First-principles data

MgCoO2 (magnesium cobalt oxide) (P3m1); revPBE (remark: not the ground state); highest spin magnetic moment among all atomic sites: 2.368 Bohr magnetons
In3Mn2FeO9 (indium manganese iron oxide) (Cmc2_1); PBE+U; highest spin magnetic moment among all atomic sites: 4.200 Bohr magnetons
Rb2ZnNiCl6 (rubidium zinc nickel chloride) (P-3m1); r2SCAN; highest spin magnetic moment among all atomic sites: 1.577 Bohr magnetons
AgFeF4 (silver iron fluoride) (Cmmm), -1% uniaxial deformation along [100]; PBE+U; highest spin magnetic moment among all atomic sites: 4.277 Bohr magnetons; total energy per atom referenced to zero strain: 0.417 meV atom⁻¹; stress along the uniaxial loading direction (positive for tension): -0.922 GPa
CdMnTe2 (cadmium manganese telluride) (Pmn2_1); PBEsol (remark: not the ground state); highest spin magnetic moment among all atomic sites: 4.255 Bohr magnetons
rhombohedral FeF3 (R-3c); PBEsol+U; highest spin magnetic moment among all atomic sites: 4.320 Bohr magnetons [experiment: ordered moment 4.45 μB (rhombohedral, for Fe, neutron diffraction)]
K4Cu3FeF12 (potassium copper iron fluoride) (Amm2); r2SCAN; highest spin magnetic moment among all atomic sites: 4.230 Bohr magnetons
spinel Cr2FeS4 (Fd-3m); HSE06; highest spin magnetic moment among all atomic sites: 3.423 Bohr magnetons [experiment: ordered moment 4.2 μB (powder, for Fe, neutron diffraction)]
TiReTe4 (titanium rhenium telluride) (P-6m2), under 0.5 GPa; HSEsol; highest spin magnetic moment among all atomic sites: 0.387 Bohr magnetons
LiMnO4P (P-42c); revPBE; highest spin magnetic moment among all atomic sites: 4.616 Bohr magnetons; total-energy difference E − E(ordered I-4): 2.334 meV atom⁻¹ [experiment: LiMnO4P (olivine, Pnma): ordered moment 5.2 μB (for Mn, neutron diffraction)]
ramsdellite MnO2 (Pnma), ε_biax = +3% in the (001) plane; LDA+U; highest spin magnetic moment among all atomic sites: 2.661 Bohr magnetons [experiment: unstrained MnO2 (P42/mnm): ordered moment 2.34 μB (for Mn)]
La2FeAlO6 (lanthanum iron aluminum oxide) (Fm-3m); PBEsol; highest spin magnetic moment among all atomic sites: 0.875 Bohr magnetons
Cu2MnFeO4 (copper manganese iron oxide) (C2/c); r2SCAN; highest spin magnetic moment among all atomic sites: 4.310 Bohr magnetons
Pb2TiRuO6 (lead titanium ruthenium oxide) (P4/mmm); PBE (remark: doubtful); highest spin magnetic moment among all atomic sites: 0.528 Bohr magnetons
Ta3VS10 (tantalum vanadium sulfide) (P4mm), under 4 GPa; revPBE (remark: doubtful); highest spin magnetic moment among all atomic sites: 0.334 Bohr magnetons
alpha-MnO4S, under uniaxial strain of +2.4% in the [010] direction, other dimensions fixed; PBE; highest spin magnetic moment among all atomic sites: 4.548 Bohr magnetons; total energy per atom referenced to zero strain: 1.575 meV atom⁻¹; stress along the uniaxial loading direction (positive for tension): 2.271 GPa [experiment: unstrained MnO4S (orthorhombic, Cmcm): ordered moment 4.8 μB (for Mn, 4.2 K)]